* Al7Ni2Co3Pt2 (P2/m, #10), strained +1.5% in shear between [010] and [100]: vdW-DF2 (remark: doubtful) strain-induced change in total energy 0.803 meV per atom, shear component of the stress tensor 1.298 GPa
* Lu3Ga2Al2N7 (R3m): HSE06 theoretical minimum direct band gap 2.201 eV, harmonic mean of the directional hole effective masses 0.433 mₑ
* La5YSe4 (I4/m): vdW-DF-C09 (remark: doubtful: it includes the strain energy of another functional's geometry) ΔHf -1.35 eV per atom
* ordered Ta1.5Nb1.5W (Imm2, #44), P = 12 GPa: PBEsol average volume per atom 16.2 Å3/atom
* Cu2Ba2AsSbF2 (P4mm, #99), +2.4% equibiaxial strain in (001): PET-MAD-S 1.6 (machine-learned potential) average volume per atom 22.0 Å3/atom
* Ni3Fe (P4/mmm, #123): r²SCAN (remark: not the ground state) D(E) averaged from about 0.4 eV below to about 0.4 eV above EF 0.834 states/eV per atom, spin polarisation near the Fermi level -31.23 %, largest on-site spin moment 3.325 Bohr magnetons [expt.: Ni3Fe (Pm-3m): ordered moment 2.97 μB (for Fe, neutron diffraction)]
* SnHf4S7Se3 (P3m1, #156), uniaxial strain ∥ [11-20]: +2.4%, transverse dimensions constant: HSE06+D3 theoretical E_gap 1.28 eV
* ordered Sn0.25Si0.75 (Pmmn, #59): SCAN+rVV10 theoretical E_gap 0.44 eV
* Sn2FeBa3O9 (P-3m1, #164), P = 10 GPa: HSE06 theoretical E_gap 0.00 eV
* Al4NiRh2 (R-3m, #166): r²SCAN ρ_calc 6.244 g/cm³, mean nearest-neighbor separation 2.496 angstrom, lattice parameter along the a axis 4.142 angstrom, c-axis length 20.00 angstrom, average of the 8 shortest interatomic distances from the Rh site 2.531 angstrom
* Sc2O (P63mc, #186): PBEsol D(E) averaged from about 0.2 eV below to about 0.2 eV above EF 0.868 states/eV per atom
* CrTi4S4 (I4/m, #87): PBEsol average volume per atom 15.2 Å3/atom
* Al3Fe2Si (Fd-3m, #227): BEEF-vdW ΔHf -0.38 eV per atom
* Ba4AsTe3 (Pm-3m, #221): PBEsol D(E) averaged from about 0.2 eV below to about 0.2 eV above EF 0.609 states/eV per atom, G_Hill 15.77 GPa, isotropic Young's modulus in the Voigt–Reuss–Hill (VRH) scheme 40.79 GPa, elastic constant C11 77.12 GPa, elastic constant C12 10.69 GPa, elastic constant C44 9.08 GPa
* MoPd4 (I4/m), +3% biaxial strain in the (001) plane: MEAM (force field) strain-induced change in total energy 11.72 meV per atom, mean in-plane stress σ∥ (positive = tensile) 3.873 GPa
* CoNi2Si4 (R-3m): PBEsol D(E) averaged from about 0.2 eV below to about 0.2 eV above EF 0.387 states/eV per atom
* Ti6O (P-31m, #162), +2% axial strain in the [0001] direction: LDA D(E) averaged from about 0.2 eV below to about 0.2 eV above EF 0.813 states/eV per atom
* PbHg3Te4 (Pm-3m, #221): vdW-DF2 ΔHf -0.11 eV per atom
* NiTi3Te6 (R-3, #148): r²SCAN ρ_calc 6.629 g/cm³, mean nearest-neighbor separation 2.711 angstrom, lattice parameter along the a axis 6.629 angstrom, c-axis length 19.11 angstrom, average of the 6 shortest interatomic distances from the Ni site 2.685 angstrom
* Au3Cu (I4/mmm): LAK (remark: doubtful: it includes the strain energy of another functional's geometry) ΔHf 0.04 eV per atom [expt.: Au3Cu (phase not stated): formation enthalpy -16.1 kJ/mol (298 K)]
* Ta4AlGa (Cmmm): OFR2 D(E) averaged from about 0.2 eV below to about 0.2 eV above EF 0.870 states/eV per atom
* ordered BaIrAl3.5Ga0.5 (P2/m, #10): PBEsol compression modulus 62 GPa
* SnPb2Si13 (P-42m), on the lattice of SnGe2Si13: r²SCAN compression modulus 109 GPa
* MoGd2O2 (I4/mmm, #139), +1% axial strain in the [001] direction: PBEsol+DMFT (remark: 4f levels left out) theoretical E_gap 0.00 eV